NbZrCN [R3m] by PBEsol (remark: without LO-TO splitting) => ω_max(Γ) 627 cm^-1
WC-type niobium mononitride, uniaxially strained by -2% along [112̄0] by HSE06 => E(ε) − E(0) 7.958 meV/atom, uniaxial stress (+ tensile, − compressive) -12.26 GPa
CsAgSe [P6₃/mmc, hexagonal] by PBEsol => elastic constant C33 39.63 GPa, elastic constant C44 13.66 GPa, Voigt-Reuss-Hill Poisson ratio ν_VRH 0.271, polycrystalline P-wave velocity 3.098 km s⁻¹, aggregate shear-wave velocity V_S 1.735 km s⁻¹, θ_D^el 183.0 K
SrMgGa4 [P6/mmm] by PBEsol (remark: without LO-TO splitting) => ω_max(Γ) 211 cm^-1
ZrIn₂Al [I4/mmm, tetragonal] by HSE06 => bulk elastic modulus 93 GPa
Rh₂Cu₃ [R3̄m, rhombohedral], +1% (0001) biaxial strain by r2SCAN (remark: without LO-TO splitting) => ω_max(Γ) 254 cm^-1
anticotunnite lithia, uniaxially strained by +0.5% along [010] by PBEsol => V/N 8 Å3/atom; vs experimental value: unstrained Li2O (Fm-3m): volume = 8.19 Å³/atom (diffraction)
Rb₃TeF [Pm3̄m, cubic] by LDA => calculated bandgap 1.9 eV
Cu₂CdSiSe₄ [I4̄2m, tetragonal] by LDA => θ_D^el 266.8 K
ordered MgS₀.₅Te₀.₅ [P3m1, trigonal], 2 GPa by LDA => calculated lowest direct band-gap energy E_dir 1.565 eV
V₄In₂CO [P3̄m1, trigonal] by r2SCAN => DOS within ~0.2 eV of E_F 0.675 states/eV per atom
LiMn₃S₄F₂ [P3̄m1, trigonal], uniaxially strained by +2% along [112̄0] by r2SCAN+rVV10 => net spin moment 1.2 Bohr magnetons per atom
CdZn₃S₃Te [Cm, monoclinic] by PBEsol => V/N 23 Å3/atom
BaSr₂FeO₅ [Immm, orthorhombic] by PBEsol+SOC (remark: doubtful: the k-mesh, or the interpolation on it, may be too coarse) => net spin moment 0.3 Bohr magnetons per atom
LaAl₂Si₂ [P3̄m1, trigonal], +3% (0001) biaxial strain by HSE06 => V/N 22 Å3/atom
V₄ZnC₂S [P6̄m2, hexagonal] by SevenNet-0 (machine-learned potential) => minimum optical phonon frequency ω_min at the Γ point (imaginary modes negative) 66.32 cm^-1